Computed values

We ran DFT-r2SCAN on FeNi₂ (Immm) and found that its highest magnetic moment on any atom is 3.03 μ_B, its saturation magnetisation μ_0M_s is 1.50 T, its Fermi-level spin polarization magnitude is 55 % and its FM stabilisation energy against the most favourable competing order is 61 meV per magnetic atom. As measured, FeNi2 (alloy, Fm-3m) has a saturation moment per atom of 1.444 μB (2 K, SQUID).

We ran DFT-r2SCAN on RuO₂ (ruthenium dioxide) (Pa3̄) and found that its highest magnetic moment on any atom is 0.57 μ_B, its saturation magnetisation μ_0M_s is 0.00 T, its Fermi-level spin polarization magnitude is 0.00 % and its FM stabilisation energy against the most favourable competing order is -6 meV per magnetic atom.

When LiMg₆Ga₂AlTe₉ (Cm) (gap: HSE06, wavelength: 589, thickness: 500) is calculated with r2SCAN with spin-orbit coupling, by independent particles and with the shift to HSE06's gap, at long wavelengths, the n(0) (IPA, with SOC) is 2.50 and the static-limit birefringence Δn(0) at the independent-particle level (SOC included) is 0.196.

When Nd₂AlTiO₅N (P2₁/m) is calculated with r2SCAN+rVV10 (remark: 4f levels left out), the calculated E_gap is 2.09 eV.

When ZnSiO₃ (zinc metasilicate) (P2₁) is calculated with r2SCAN, of the electrons alone, at long wavelengths, the refractive index anisotropy (Δn) is 0.029 and the index of refraction (n) is 1.640. Measurements on ZnSiO3 (amorphous) find a refractive index of 1.65 (at 589 nm).

When Na₃AlF₆ (sodium hexafluoroaluminate) (R3̄) is calculated with DFT-r2SCAN, the net magnetic moment μ is 0.00 μB per atom.

We ran DFT-HSE06 on CO₂ (carbon dioxide) (Pa3̄) and found that its calculated smallest direct band-gap energy Eg,dir is 8.73 eV.

When CuTe (P4/nmm) is calculated with r2SCAN+D4, the bulk modulus K is 33 GPa.

When the (101) facet of CsDyBi₂Se₅ (Pnma) is calculated with r2SCAN+rVV10, the surface energy is 0.43 J m⁻².

We ran DFT-HSE06 on KGeH3 (Pnma) and found that its calculated smallest direct band-gap energy Eg,dir is 3.36 eV.

When Cu₂Si₂As₃P (Pmn2₁) is calculated with DFT-r2SCAN, the signed distance to the hull of all other phases (positive above) is 44 meV atom⁻¹ and the electronic density of states at the Fermi level N(EF) is 0.36 per eV per atom.

When NaCoGeO4 (P2/m) is calculated with DFT-HSE06, the calculated smallest direct band-gap energy Eg,dir is 4.45 eV.

When SrCaVMoO₆ (Pc) is calculated with DFT-r2SCAN, the bulk modulus K is 175 GPa.

When Gd₂Hf₄O₁₁ (Cm) is calculated with DFT-r2SCAN, the formation energy from the elements is -3.81 eV/atom.

We ran Boltzmann equation in r2SCAN+U+rVV10 on MgNiO₂ (R3̄m) (temperature: 300) (remark: without scattering by spins) and found that its orientation-averaged phonon thermal conductivity at room temperature calculated with vdW-corrected r²SCAN+U is 26.8 W m⁻¹ K⁻¹, its r2SCAN+U BTE phonon thermal conductivity κph in the direction of poorest heat conduction at room temperature is 24.31 W m⁻¹ K⁻¹ and its lattice thermal conductivity anisotropy κ_max/κ_min at room temperature (r2SCAN+U, BTE) is 1.15.

We ran r2SCAN+rVV10 on the (101̄7) facet of Y₂N (R3̄m) and found that its surface energy is 1.32 J m⁻².